Q: What does HSE06 give for ScInN$_{2}$ (space group P3m1) (at 9 GPa)?
A: The computed band gap is 1.5 eV.

Task: estimate the PBEsol0 result for MnCdTe$_{2}$ (space group Cm) (+1.5% biaxial strain in the (001) plane, other dimensions held) (remark: doubtful: the step to a band edge, which was taken from another method's bands, may not hold here).
Answer: computed band gap 2.7 eV
In experiments on unstrained MnCdTe2 (alloy, F-43m), the band gap is 2.2 eV (293 K, optical absorption edge).

Q: What does HSE06@PBE give for thortveitite-type magnesium pyroarsenate (space group C2/m) (+1.6% uniaxial strain along [100])?
A: The computed band gap is 5.1 eV.

Task: estimate the r2SCAN result for Pt$_{2}$Pd (space group P-3m1).
Answer: computed band gap 0.0 eV

Task: estimate the PBEsol+D3(BJ) result for rock-salt cesium bromide (-1.5% biaxial strain in the (001) plane).
Answer: computed band gap 4.7 eV
As measured, unstrained CsBr (CsCl type, Pm-3m) has a band gap of 7.3 eV (mostly low-temperature values).

Task: estimate the GFN1-xTB (tight binding) result for ZrSi$_{4}$GeN$_{8}$ (space group I-4) (-1.6% biaxial strain in the (001) plane).
Answer: computed band gap 2.1 eV

Q: What does HSEsol give for PbHf$_{2}$SiO$_{8}$ (space group I-4m2)?
A: The computed band gap is 3.7 eV.

Q: What does LDA give for an isolated sheet of Sn$_{2}$SSe$_{3}$?
A: The computed band gap is 0.8 eV.

Task: estimate the PBE result for InGaNAs (space group Pm) (-0.5% biaxial strain in the (001) plane).
Answer: computed band gap 0.0 eV

Q: What does HSE06@PBE give for Zn$_{3}$MgO$_{4}$ (space group I-42m) (+1.5% biaxial strain in the (100) plane)?
A: The computed band gap is 2.9 eV.
When Mg0.25Zn0.75O (alloy, wurtzite, P63mc) is measured, the band gap is 3.8 eV (film, 300 K, optical absorption).

Q: What does B3LYP give for Zn$_{3}$Cd$_{2}$SeTe$_{4}$ (space group R3m) (at 2 GPa)?
A: The computed band gap is 1.7 eV.

Task: estimate the r2SCAN result for In4Te5O (space group Cm).
Answer: computed band gap 1.0 eV

Q: What does PBE+D3(BJ) give for ReZrSe$_{4}$ (space group P-6m2) (+0.8% uniaxial strain along [11-20])?
A: The computed band gap is 0.0 eV.

Q: What does r2SCAN give for Pd$_{2}$CoFe (space group F-43m)?
A: The computed band gap is 0.0 eV.

Task: estimate the HSE06 result for β-sodium disulfide (space group P6$_{3}$/mmc).
Answer: computed band gap 2.4 eV

Q: What does revPBE give for delta′-niobium nitride (-3% biaxial strain in the (10-10) plane, other dimensions held)?
A: The computed band gap is 0.0 eV.
As measured, unstrained NbN (δ, cubic, Fm-3m) has a band gap of 0 eV (a metal, no gap).

Task: estimate the AM05+U result for ZnSnO$_{2}$ (space group R-3m) (at 12 GPa).
Answer: computed band gap 0.0 eV

Task: estimate the LDA result for TaBiSr$_{2}$O$_{6}$ (space group I4/m).
Answer: computed band gap 2.5 eV

Task: estimate the PBEsol result for wurtzite aluminum phosphide (space group P6$_{3}$mc) (on the lattice of GaP).
Answer: computed band gap 1.8 eV
Experiment gives unstrained AlP (cubic, F-43m) a band gap of 2.42 eV.

Q: What does PBEsol give for NiCo$_{3}$Ir$_{2}$ (space group C2/m) (+2.4% uniaxial strain along [001], other dimensions held)?
A: The computed band gap is 0.0 eV.

Q: What does r2SCAN give for Pu2C3-type yttrium sesquicarbide (+1.5% biaxial strain in the (001) plane)?
A: The computed band gap is 0.0 eV.
Experiment gives unstrained Y2C3 (I-43d) a band gap of 0 eV (a metal, no gap).

Task: estimate the r²SCAN0 result for Bi$_{2}$TeSe (space group P3m1) (remark: doubtful: the step to a band edge, which was taken from another method's bands, may not hold here).
Answer: computed band gap 0.8 eV

Q: What does GW (G0W0@PBEsol) give for zinc-blende hafnium carbide (remark: doubtful: the step to a band edge, which was taken from another method's bands, may not hold here)?
A: The computed band gap is 0.7 eV.

Q: What does rSCAN give for B2NP (space group P-6m2)?
A: The computed band gap is 0.0 eV.

Task: estimate the revTPSS result for CdPbSeTe (space group R3m).
Answer: computed band gap 0.2 eV

Q: What does LDA give for Cd2MgS3 (space group P3m1) (+1.2% biaxial strain in the (0001) plane)?
A: The computed band gap is 1.3 eV.

Q: What does PBE give for AgNaK$_{4}$Cl$_{6}$ (space group Cmmm) (+1.12% shear strain between [010] and [001])?
A: The computed band gap is 2.8 eV.

Task: estimate the revTPSS result for rock-salt cadmium telluride (space group Fm-3m).
Answer: computed band gap 0.0 eV
Experimentally, CdTe (zincblende, F-43m) has a band gap of 1.43 eV (298 K).

Task: estimate the PBE result for Cd$_{2}$MgS$_{2}$Se (space group P3m1).
Answer: computed band gap 1.4 eV

Task: estimate the PBE+D3(BJ) result for Mo$_{2}$S$_{3}$Se (space group P2$_{1}$/m) (+1.5% uniaxial strain along [010]).
Answer: computed band gap 0.7 eV
Experimentally, Mo2S3Se (alloy, P63/mmc) has an optical gap of 1.79 eV (1 layer, photoluminescence).

Task: estimate the LDA result for an isolated sheet of Ta$_{3}$Se$_{4}$S$_{2}$ (on the lattice of Pt3Se4S2).
Answer: computed band gap 0.0 eV

Q: What does LDA give for VMoS$_{4}$ (space group P-6m2) (-2.4% biaxial strain in the (0001) plane)?
A: The computed band gap is 0.0 eV.